First-principles data

A neutral indium vacancy (V_{In}) in ordered In0.25Ga0.75N (Amm2) (biaxial ε_∥ = -0.5% in (010) ({110} in cubic indices), 32 atoms/cell, μ_i from the pure elements) was studied in DFT (PBE), where its ΔE_f equals 5.28 eV. Within RPBE, an aluminium tantalate(010) slab (C2/c) (5.0 Å thick film) is found to have an electron affinity χ of 3.34 eV. a w-aluminium nitride(10-10) slab (10.8 Å thick film) was studied in DFT (LDA), where its computed bandgap energy equals 2.76 eV. In the lab, bulk AlN (hexagonal, P63mc) shows a band gap of 5.9 eV (293 K). Within DFT (PBE), Cl substituting for O (site 4 of 4) in GeSi3O8 (Pmmm) (12.5% Cl) is found to have an a of 2.771 Å, a unit-cell edge length c of 6.266 Å, a mean distance between the dopant and its 3 nearest neighbours of 2.439 Å and a per-atom volume change ΔV/V_0 of 38.79 %. Within DFT (PBEsol), an intermetallic AlCu(110) slab (P4/mmm) (7.9 Å thick film) is found to have a mean nearest-neighbor separation of 2.549 Å, a slab thickness between the outermost nuclei of 6.123 Å and a shortest interatomic contact of 2.510 Å. A neutral oxygen vacancy (V_{O}) (site 2 of 5) in BiSbAs2O10 (P-1) (28-atom supercell, referenced to the pure elements) was studied in DFT (PBE), where its ΔE_f equals 1.64 eV. A neutral Na-on-Li antisite in NaLiNb2O6 (R3) (40-atom cell, from the pure elements) was studied in DFT (PBE) (remark: doubtful: it includes the strain energy of another functional's geometry), where its ΔE_f equals 0.59 eV. An iodine-on-tellurium substitution (I_{Te}) in a sheet of HfSeTe (14.3% I doping) was studied in PW91 (remark: doubtful), where its total spin moment m_s of the cell equals 0.195 μB and its maximum local spin moment equals 0.011 μB. Within DFT (PBEsol), HfWO5 (hafnium tungsten oxide) (Pmc2_1) is found to have an a of 3.750 Å, a unit-cell parameter b of 6.199 Å and a unit-cell edge length c of 11.43 Å. an intermetallic CuAl3(010) slab (R-3m) (5.6 Å thick film) was studied in DFT (PBEsol), where its surface energy σ equals 1.15 J/m². rock-salt TiN (Fm-3m) was studied in DFT (PBEsol), where its DOS within ~0.2 eV of E_F equals 0.419 states/eV per atom and its average Fermi velocity equals 7.124 10⁵ m/s. The (001) surface of rock-salt PbS (Fm-3m) (14.6 Å film) was studied in hybrid DFT (HSE06), where its computed bandgap energy equals 1.13 eV. Measurements on bulk PbS (Fm-3m) find a band gap of 0.4 eV (bulk). Within DFT (r2SCAN), the (11-20) face of InAlO3 (indium aluminum oxide) (R3m) (9.8 Å thick film) is found to have an electron affinity χ of 4.20 eV. Within EAM (force field), intermetallic TaW (P2/m) is found to have a volume per atom of 16.8 Å³ per atom. Within hybrid DFT (HSE06), a neutral selenium vacancy (V_{Se}) in TiSnS3Se (P3m1) (supercell of 24 atoms) is found to have a computed maximum bandgap in the neighbourhood of the Fermi energy of 0.481 eV and a computed occupied-unoccupied gap of 0.481 eV. an α-quartz silicon dioxide(10-10) slab (11.6 Å thick film) was studied in HSE06@PBE, where its computed minimum direct band gap equals 4.298 eV. When bulk SiO2 (P42/mnm) is measured, the optical gap is 8.75 eV (single crystal, 290 K, optical absorption threshold). an ordered Ge0.25Si0.75(001) slab (Cmcm) (d_slab = 7.8 Å, hydrogen termination) was studied in DFT (PBEsol), where its computed minimum direct band gap equals 1.139 eV. The (11-20) surface of CuPt-ordered In2AsSb (R3m) (8.9 Å film) was studied in RPBE, where its computed bandgap energy equals 0.72 eV. Experimentally, InAs0.50Sb0.50 (alloy, zinc blende, F-43m) has a band gap of 0.11 eV (film, 5 K, magneto-infrared transmission). Within PET-OMat-S (machine-learned potential), neutral carbon on the nitrogen site (C_{N}) in Nb3CN2 (P-6m2) (24-atom supercell, referenced to the pure elements) is found to have a ΔE_f of 1.92 eV. Within HSE06@PBE, the (11-20) face of GaAlO3 (gallium aluminum oxide) (R3c) (7.4 Å thick film) is found to have a computed minimum direct band gap of 3.788 eV. Measurements on GaAlO3 (alloy, R-3c) find a band gap of 6.45 eV (film, XPS energy-loss onset). MnBi2P2I2 (R-3m) was studied in rev-vdW-DF2 (remark: doubtful), where its DOS within ~0.2 eV of E_F equals 0.153 states/eV per atom and its spin polarization near the Fermi level equals -15.45 %. Within BLYP, Ag substituting for Li in LiPdAl2 (Fm-3m) (1 in 8) is found to have a DOS within ~0.4 eV of E_F of 0.225 states/eV per atom. Within DFT (PBEsol), a zinc-on-lithium substitution (Zn_{Li}) (next to 1 Bi, 10 Li and 3 Sb) in Li6SbBi (R-3m) (-0.5% biaxial strain in the (0001) plane (cubic {111}), 1 in 24 substituted) is found to have a computed occupied-unoccupied gap of 0.000 eV. The (10-10) surface of InGa5N6 (P31m) (4.9 Å film) was studied in HSE06@PBE, where its electron affinity χ equals 4.28 eV. Within MACE-MPA-0 (machine-learned potential), ordered ZnSe0.5Te0.5 (P3m1) is found to have a heat of formation of -0.58 eV atom⁻¹. The (001) surface of B20 NiSi (P213) (6.7 Å film) was studied in DFT (PBEsol), where its surface energy σ equals 1.13 J/m². Within DFT (r2SCAN), the (11-20) face of Ga2AlAs3 (gallium aluminum arsenide) (P3m1) (6.0 Å thick film) is found to have a computed bandgap energy of 0.57 eV. an indium(II) telluride(101) slab (I4/mcm) (5.4 Å thick film) was studied in DFT (PBEsol), where its computed bandgap energy equals 0.55 eV. As measured, bulk InTe (I4/mcm) has a band gap of 0.22 eV (polycrystal, optical absorption). A neutral Te vacancy (site 4 of 4) in a sheet of BiSbSeTe2 (20-atom cell) was studied in DFT (PBEsol) (remark: doubtful), where its electron affinity χ equals 4.46 eV. The (110) surface of LaOF (F-43m) (6.1 Å film) was studied in DFT (LDA), where its electron affinity χ equals 1.23 eV. Within B3LYP, Cs2SnICl5 (I4mm) (remark: doubtful: it includes the strain energy of another functional's geometry) is found to have an enthalpy of mixing ΔH_mix from the Fm-3m end members Cs2SnI6 and Cs2SnCl6 of 11.87 meV atom⁻¹. Neutral aluminum on the gallium site (Al_{Ga}) in ordered In0.25Ga0.25Al0.5N (Cm) (32-atom supercell, referenced to the pure elements) was studied in optB88-vdW (remark: doubtful: it includes the strain energy of another functional's geometry), where its ΔE_f equals -2.43 eV.